DFT results

AM05 run on orthorhombic PbPd [Cmcm] finished: mean atomic volume = 22.0 Å³/atom
SCAN run on tetragonal Ga2Ca3O6 [I4/mmm], uniaxial strain ε = +1% along [100] finished: mean atomic volume = 12.2 Å³/atom
PET-MAD-S 1.6 (machine-learned potential) run on rhombohedral TlAgNa2F6 [R3] finished: mean atomic volume = 14.8 Å³/atom
DFT (PBEsol) run on orthorhombic Ni2Co3Mn3 [Immm], ε_biax = +3% in the (100) plane finished: mean atomic volume = 11.1 Å³/atom
PET-OMat-S (machine-learned potential) run on tetragonal Ni7Co [I4/mmm] finished: mean atomic volume = 10.8 Å³/atom
HSE06 hybrid DFT run on orthorhombic Ni4IrRuSi6 [Pmm2] finished: mean atomic volume = 11.9 Å³/atom
r2SCAN meta-GGA run on monoclinic CuTaTe2 [P21/m] finished: mean atomic volume = 22.4 Å³/atom
r2SCAN meta-GGA run on MgHgPb2As4 [I-4] finished: mean atomic volume = 29.7 Å³/atom
HSE06+D3 run on orthorhombic C2Cl3N [Cmc21], at 3 gigapascals finished: mean atomic volume = 18.0 Å³/atom
HSE06 hybrid DFT run on TaNi2Al2Ge [I4/mmm] finished: mean atomic volume = 13.3 Å³/atom
DFT (PBEsol) run on orthorhombic Cu2TlCsBr4 [I222] finished: mean atomic volume = 33.3 Å³/atom
r2SCAN meta-GGA run on Hf2Pt2GaBi [Cm] finished: mean atomic volume = 21.0 Å³/atom
rSCAN run on beta-Be3N2, ε_biax = +3% in the (0001) plane finished: mean atomic volume = 7.1 Å³/atom [observed: unstrained Be3N2 (Ia-3): volume 6.75 Å³/atom (diffraction)]
PET-OMat-S (machine-learned potential) run on hexagonal Co3CeB2 [P6/mmm], ε_biax = +3% in the (0001) plane finished: mean atomic volume = 11.3 Å³/atom [observed: unstrained Co3CeB2 (P6/mmm): volume 11.23 Å³/atom (diffraction)]
DFT (PBEsol) run on tetragonal NaK2GeOF5 [I4mm], ε_biax = +0.75% in the (110) plane finished: mean atomic volume = 14.2 Å³/atom
r2SCAN meta-GGA run on monoclinic CrZrMg2N4 [P2/m] finished: mean atomic volume = 10.4 Å³/atom
HSE12s run on hexagonal Mg5Sr [P6/mmm] finished: mean atomic volume = 28.2 Å³/atom
DFT (PBEsol) run on SbAgSe2 [R-3m] finished: mean atomic volume = 22.8 Å³/atom
r2SCAN meta-GGA run on rhombohedral Ga2Co4FeMn [R3m], R3m ordering, 75% unlike pairs finished: mean atomic volume = 11.5 Å³/atom
r2SCAN+D3(BJ) run on C14H12O8S4 [P-1], -1% biaxial strain in the (001) plane finished: mean atomic volume = 10.9 Å³/atom [observed: unstrained C14H12O8S4 (P-1): volume 11.43 Å³/atom (100 K, diffraction)]
r2SCAN meta-GGA run on rhombohedral Ga4AlNP4 [R3m], ε_biax = -1.5% in the (0001) plane finished: mean atomic volume = 17.8 Å³/atom
r2SCAN meta-GGA run on Mn2Rh3Ge [P-3m1], at 3 GPa finished: mean atomic volume = 13.6 Å³/atom
DFT (PBEsol) run on hexagonal Nb3V3Ge2Si [P-62m] finished: mean atomic volume = 14.9 Å³/atom
DFT (PBEsol) run on BaCaNH [P63mc], +1.2% uniaxial strain along [0001] finished: mean atomic volume = 18.9 Å³/atom
r2SCAN meta-GGA run on alpha-VSr2O4 [I4/mmm] finished: mean atomic volume = 13.1 Å³/atom [observed: volume 13.22 Å³/atom (diffraction)]
HSE06 hybrid DFT run on rhombohedral SnSc2ZnO6 [R3] finished: mean atomic volume = 11.7 Å³/atom
SevenNet-0 (machine-learned potential) run on CaCu2Se2 [P-3m1] finished: mean atomic volume = 19.9 Å³/atom
PET-OMAD-S+D3(BJ) (machine-learned potential) run on rhombohedral Sc4HgAs4Se [R3m] finished: mean atomic volume = 26.8 Å³/atom
r2SCAN meta-GGA run on MgZrCd [P4/nmm] finished: mean atomic volume = 21.7 Å³/atom
r2SCAN meta-GGA run on rhombohedral Cu [R-3m] finished: mean atomic volume = 11.4 Å³/atom [observed: Cu (Fm-3m): volume 11.50 Å³/atom (diffraction)]
HSE06 hybrid DFT run on tetragonal NiY5Te4 [I4/m] finished: mean atomic volume = 28.1 Å³/atom
PET-MAD-S 1.6 (machine-learned potential) run on ZrSnS2Se2 [Cm] finished: mean atomic volume = 25.5 Å³/atom